## gallium nitride (GaN) (P63/mmc, #194)
DFT-PBE results
formation energy per atom: 0.15 eV atom⁻¹
observed: GaN (P63mc): formation enthalpy -100 kJ/mol

## Al3Sc2BN6 (P3m1, #156)
WC results
remark: doubtful: it includes the strain energy of another functional's geometry
formation energy per atom: -1.26 eV atom⁻¹

## Al2Se2Te (R3m, #160)
rev-vdW-DF2 results
formation energy per atom: -0.63 eV atom⁻¹

## SnGeS2 (P1, #1)
r²SCAN+rVV10 results
remark: doubtful: it includes the strain energy of another functional's geometry
formation energy per atom: -0.44 eV atom⁻¹